DFT results

| formula | symmetry | case | functional | remark | theoretical E_g^dir [eV] | measured |
|---|---|---|---|---|---|---|
| Hf2ZrS4Se2 | C2 | - | rVV10 | - | 1.299 | - |
| At₂Br | C2, No. 5 | nanosheet, 3-layer | LDA | - | 0.724 | - |
| MgI₂ | P3m1, No. 156 | - | GAM | - | 3.716 | - |
| MgCd₂Se₃ | C2/m, No. 12 | - | HISS+SOC | - | 1.200 | - |
| InGaN2 | - | (100) film, about 8 Å thick ({11-20} on the underlying hexagonal axes) | HSE06 | - | 1.722 | - |
| BaCu₂Te₂(010) surface | Pnma, No. 62 | 6.6 Å thick | HSEsol | - | 1.697 | - |
| YRuO₄(001) surface | P2₁/c, No. 14 | 7.2 Å thick | HISS+SOC | doubtful | 1.231 | - |
| SrCuSeF | P4/nmm, No. 129 | - | SOGGA | - | 1.054 | SrCuSeF (P4/nmm): optical gap = 2.8 eV (at an unstated temperature, by optical transmission, on a film) |
| ordered Cd₀.₈Zn₀.₂Te(010) surface | Cm, No. 8 | 4.5 Å thick | HSE06 | - | 2.807 | Cd0.8Zn0.2Te (alloy, F-43m): optical gap = 1.57 eV (300 K, transmission cut-on energy, optical transmission) |
| Sc₅AlN₆ | Cmmm, No. 65 | - | PBEsol | doubtful: the gap is so narrow that the bands may be crossed or inverted | 0.131 | - |
| ordered W₀.₅Mo₀.₅O₃ | Pm, No. 6 | nanosheet, 1-layer-thick film | GW (G0W0@r²SCAN) | - | 4.265 | - |
| ordered InGaS₀.₅Te₂.₅(010) surface | Cm, No. 8 | 8.3 Å thick | HSE06 | - | 2.130 | - |